DFT results

We ran hybrid DFT (HSE06) on MgTa2B4O12 (space group P-1, no. 2) and found that its calculated band gap E_g is 5.70 eV.
We ran hybrid DFT (HSE06) on 1T-LiTiS2 (space group P-3m1) and found that its calculated band gap E_g is 0.79 eV.
Experiment gives ThNF (R-3m) a band gap of 3.0 eV (approximate experimental value). We ran r2SCAN+D4 on ThNF (space group P-3m1, no. 164) and found that its calculated band gap E_g is 2.59 eV.
We ran hybrid DFT (HSE06) on WNa2S4 (space group I-42m, no. 121) and found that its calculated band gap E_g is 2.24 eV.